Computed values

Crystal	Space group	Case	Functional	Volume [Å³/atom]	experimental value
zirconium tantalum vanadium nitride (ZrTa2VN4)	Cmmm, orthorhombic	external pressure of 3 GPa	MACE-MPA-0 (machine-learned potential)	10.5	-
tin molybdenum telluride (SnMoTe4)	P-6m2, hexagonal	-	rVV10	29.5	-
Sn	I-43d, cubic	-	LDA	25.9	Sn (I41/amd): volume 27.05 Å³/atom (diffraction)
ordered Ge0.25Sn0.75S1.25Se0.75	Pm, monoclinic	-	MACE-MPA-0+D3(BJ) (machine-learned potential)	22.7	-
BaSrTi2O6	P4/mmm	at 3 GPa	PET-MAD-S 1.6 (machine-learned potential)	12.1	-
gold aluminum iodide (AuAlI4)	R-3m, rhombohedral	-	LDA	30.2	-
ReTiS2Se2	P3m1, trigonal	-	PBE+D3(BJ)	18.9	-
hafnium tantalum niobium carbide (HfTa2Nb2C5)	Imm2, orthorhombic	under biaxial strain of +3% in the (001) plane	PET-OMAD-S (machine-learned potential)	11.6	-
Li-Mg compound Li7Mg	P-6m2, hexagonal	-	PET-OMat-S (machine-learned potential)	20.1	-
ordered W0.5Mo0.5	Imma, orthorhombic	-	PBE	16.0	-
ScGaAl2N4	Pm	+3% biaxial strain in the (010) plane	r2SCAN	12.1	-
BaFCl	F-43m, cubic	external pressure of 4 GPa	PBE+D3	25.1	BaFCl (P4/nmm) at ambient pressure: volume 23.25 Å³/atom (diffraction)
titanium niobium germanide (TiNbGe4)	F222, orthorhombic	-	PBE	16.3	-
ordered SrZr0.5Hf0.5O3	I4/m, tetragonal	-	PBE	14.1	-
Ga2Al2SbAs3	Fmm2	at 2 GPa	PBEsol	23.6	-
In2BAs3	P3m1, trigonal	-1% axial strain in the [0001] direction	PBEsol	23.0	-
gold indium antimonide (Au4In7Sb)	Amm2, orthorhombic	external pressure of 1 GPa	PBEsol	23.2	-
scandium gallium aluminum oxide (ScGaAl2O6)	R3, rhombohedral	+1.5% axial strain in the [0001] direction	MACE-MPA-0 (machine-learned potential)	9.8	-
dolomite MgCaC2O6	R-3, rhombohedral	under biaxial strain of -1.2% in the (0001) plane	PBEsol	10.5	unstrained MgCaC2O6 (R-3): volume 10.69 Å³/atom (diffraction)
GaB5N3P3	Amm2	-	PBE+D3(BJ)	13.0	-
zirconium tungsten silicide (ZrW3Si4)	Pmm2, orthorhombic	-	PBEsol	15.3	-
indium gallium nitride (InGa2N3)	I-4m2, tetragonal	-	PBE	13.3	-
delafossite TaCuN2	-	-	PBE	12.6	volume 12.38 Å³/atom (293 K, diffraction)
NiPt3GeSi3	Pm, monoclinic	-	PW91	15.2	-